DFT results

Crystal; Space group; Case; Functional; Result; experimental value
In4GaN5; R-3m; -; PET-MAD-S 1.6 (machine-learned potential); formation energy from the elements 0.0 eV atom⁻¹; -
BaCaMg4P4; P2/m; -; DFT (PBEsol); hole effective mass (harmonic mean over directions) 0.343 m_e; -
InGaZnO4 (IGZO); R3m; +1.5% equibiaxial strain in (0001); DFT (PBE); "energy difference ΔE with respect to the unstrained lattice 4.012 meV per atom; average in-plane normal stress (+ tensile, − compressive) 3.439 GPa"; -
SbBP2; P-4m2; -; DFT (PBEsol); volume 18 Å³ per atom; -
Mg5Zn2O7; C2/m; +3% equibiaxial strain in (100); DFT (PBE); effective mass of electrons 0.28 m_e; -
diamond cubic tin; -; +0.75% equibiaxial strain in (001); WC; calculated electronic band gap 0.0 eV; unstrained Sn (Fd-3m): band gap 0 eV (at an unstated temperature)
Sr2ZrSnO6; I4/m; +2.25% biaxial strain in the (001) plane, other dimensions held; vdW-DF-cx; effective mass of electrons 0.48 m_e; -
cubic antiperovskite Na3OCl; -; -1% equibiaxial strain in (111); HSE06@PBE; calculated electronic band gap 3.7 eV; -
K2NiF4-type Eu2TiO4; -; -; DFT-LDA; "length of lattice vector a 3.824 Å; unit cell dimension c 12.04 Å; mass density 7.842 g/cc; mean NN distance 2.047 Å"; a = 3.883, c = 12.532 Å (K2NiF4 type)
Ni3Fe; I4/mmm; -; DFT (PBE); "average DOS within approximately ±0.2 eV of the Fermi level 0.966 states/eV per atom; spin polarization around the Fermi energy -67.61 %; maximum atom-resolved spin moment 2.743 Bohr magnetons"; Fe0.25Ni0.75 (Pm-3m): ordered moment 3.1 μB (single crystal, for Fe, 300 K, atomically ordered, neutron scattering)
AsSe (arsenic monoselenide); Fm-3m; -; DFT (PBE); B_0 71 GPa; -
ZrPtSi; Pnma; -1.5% equibiaxial strain in (001); MACE-MPA-0 (machine-learned potential); lowest Γ-point phonon frequency excluding acoustic modes (imaginary reported as negative) 85.40 cm-1; -